When Ti3TaIn2C2 in P3m1 is calculated with GGA-PBEsol, the density of states within about 0.2 eV of the Fermi level is 0.376 states/eV per atom, the shear modulus (Hill average) is 105.9 GPa, the Young's modulus (Hill average) is 258.0 GPa, the elastic constant C11 is 305.0 GPa, the elastic constant C12 is 75.60 GPa and the elastic constant C13 is 85.90 GPa.
We ran r²SCAN+SOC on cubic Ag7Sn intermetallic in No. 225 and found that its volume is 18.0 Å³ per atom.
We ran PBE0 on rhombohedral Al1 O3 Sb1 in No. 160 and found that its theoretical smallest direct gap is 4.989 eV.
We ran HSE06+D3(BJ) on tetragonal hafnium telluride Hf3Te2 in No. 139 (+1.5% equibiaxial strain in (001), other strain components zero) and found that its density of states within about 0.2 eV of the Fermi level is 0.343 states/eV per atom and its mean in-plane stress, positive in tension is 4.060 GPa.
We ran SOGGA on rhombohedral I1 Na2 O6 Sc1 in No. 148 and found that its hole mass (harmonic mean over directions) is 3.228 m_e, its shear modulus (Hill average) is 65.66 GPa, its Young's modulus (Hill average) is 168.0 GPa, its elastic constant C11 is 237.4 GPa and its elastic constant C12 is 79.38 GPa.
When rhombohedral Ti3Mo3IrCu intermetallic in No. 146 is calculated with PET-MAD-S 1.6 (machine-learned potential), the lowest optical phonon at the zone centre (negative if imaginary) is 113.5 cm⁻¹.
When tetragonal FeIr2Rh intermetallic in No. 119 (at 2 GPa) is calculated with HSE06, the density of states within about 0.2 eV of the Fermi level is 0.449 states/eV per atom, the spin polarisation near the Fermi level is 4.81 % and the largest spin moment on one atom is 3.603 μB.
When La2S3 (Pnma) is measured, the volume is 25.78 Å³/atom (diffraction). We ran optB88-vdW on monoclinic La2S3 (dilanthanum trisulfide) in No. 12 and found that its volume is 31.4 Å³ per atom.